Calculated properties

We ran diffusion Monte Carlo on cohesion (with LDA's fixed nodes) on SrSiF6 [#166] and found that its DMC cohesive energy is 5.32 eV/atom.

When super-tetragonal FeBiO3 is calculated with r2SCAN+U, the largest site-resolved magnetic moment is 3.73 Bohr magnetons, the magnetization is 0.00 T and the energy gain of the FM state over the most stable alternative spin configuration is -139 meV per magnetic atom. In the lab, FeBiO3 (perovskite, R3c) shows an ordered moment of 3.7 μB (for Fe, neutron diffraction). In the lab, FeBiO3 (rhombohedral R3c) shows a saturation magnetisation of 0.0149 T (film, 298 K, weak ferromagnetism, maximum field 30 kOe, substrate contribution subtracted, magnetic hysteresis loop).

When NaInTe2 [I4/mcm] is calculated with derived from DFT (r2SCAN), the r2SCAN mean-field band gap underlying one-shot GW is 1.04 eV.

When VMgBiO5 [#14] is calculated with r2SCAN+U, the formation energy is -2.33 eV/atom.

When Sc3Au4Zn2 [Amm2] is calculated with DFT (r2SCAN), the volumetric mass density is 10.58 g/cm^3, the decomposition energy (negative if stable) is 30 meV/atom, the cohesion energy is 3.90 eV/atom and the Fermi-level density of states is 0.69 per eV per atom.

We ran DFT (r2SCAN) on C15 Al2Ca [#227] and found that its mean atomic volume is 21.1 Å^3/atom. Measurements on Al2Ca (Fd-3m) find a volume of 21.49 Å³/atom (diffraction).

We ran DFT (r2SCAN) on YPd2Al [P63/mmc] and found that its volumetric mass density is 7.26 g/cm^3, its decomposition energy (negative if stable) is -11 meV/atom and its Fermi-level density of states is 0.53 per eV per atom.

When Ir3Fe [#221] (double counting: fixed, bands: pbesol, kelvin: 600) is calculated with PBEsol+DMFT at 600 K with a fixed double counting, paramagnetic, the DMFT-calculated electronic gap of the paramagnet is 0.0 eV, the correlation-induced mass enhancement calculated with DMFT is 1.53, the Sommerfeld parameter γ per f.u. in dynamical mean-field theory (DMFT) is 16.4 mJ/(mol K²), the max. long-lived local moment mz (DMFT, PM phase) is 1.05 Bohr magnetons and the largest single-axis instantaneous local moment from dynamical mean-field theory is 2.14 Bohr magnetons.

When BeGeN2 [#33] (start: r²SCAN) is calculated with G₀W₀@r2SCAN, the lowest direct Eg^QP (G0W0 from r2SCAN) is 5.49 eV and the minimum direct gap minus fundamental gap from G0W0 on top of r2SCAN is 0.00 eV. When BeGeN2 (Pmc21) is measured, the band gap is 4.9 eV (powder, diffuse reflectance).

When Co5U [#216] is calculated with DFT (r2SCAN), the formation energy is 0.05 eV/atom.

We ran DFT (r2SCAN) on LaZnAl [C2/m] and found that its magnetic moment is 0.00 Bohr magnetons per atom.

We ran DFT (r2SCAN) on LiIr2O6 [P42/mnm] and found that its shear modulus G is 77 GPa and its Young's modulus E is 204 GPa.

When Sn9TiO20 [#12] is calculated with hybrid DFT (HSE06), the calculated energy band gap is 3.27 eV.

When Mg(BF4)F [C2/c] is calculated with DFT (r2SCAN), the magnetic moment is 0.00 Bohr magnetons per atom.

When ZrHfO4 [#4] is calculated with DFT (r2SCAN), the magnetic moment is 0.00 Bohr magnetons per atom.

When Ir19Ca5P12 [#189] is calculated with DFT (r2SCAN), the magnetic moment is 0.00 Bohr magnetons per atom.